Simulation summary

Crystal & Space group & Case & Method & Remark & Volume [Å³ per atom] & observed \\
\hline
L12 Ni3Ge & Pm-3m & - & LDA & - & 10.6 & - \\
MoRu6Ti & P-6m2, hexagonal & under biaxial strain of +1.6% in the (11-20) plane & PET-MAD-S 1.6 (machine-learned potential) & - & 14.2 & - \\
C4HfSi3 & P3m1, trigonal & pressurized to 5 GPa & r²SCAN & - & 11.4 & - \\
GdScO3 & Pnma & -3% uniaxial strain along [100] & rigid-ion Morse (force field) & - & 12.6 & unstrained GdScO3 (Pnma): volume = 12.47 Å³/atom (diffraction) \\
GeIrNiSi & Pmc21, orthorhombic & ε_[010] = -1%, uniaxial & PET-OMAD-S (machine-learned potential) & - & 13.6 & - \\
BaFe2O6Sn & R3, rhombohedral & - & rigid-ion Morse (force field) & - & 12.2 & - \\
AuPd & R-3m, rhombohedral & under biaxial strain of +2.25% in the (0001) plane & PBEsol & - & 16.1 & - \\
O6RuSnSr2 & P4/mmm, tetragonal & - & PBE & not the ground state & 13.2 & - \\
AsFeOsSb3 & Pm, monoclinic & ε_[010] = +1.5%, uniaxial & PBE & - & 20.5 & - \\
AgO6Ti2Y & Pmn21, orthorhombic & - & PBEsol & - & 11.1 & - \\
CaI3Na & Pnma, orthorhombic & - & PBEsol & - & 38.4 & - \\
Al5As7GaIn & Cm, monoclinic & ε_[010] = +1%, uniaxial & GFN1-xTB (tight binding) & - & 22.6 & - \\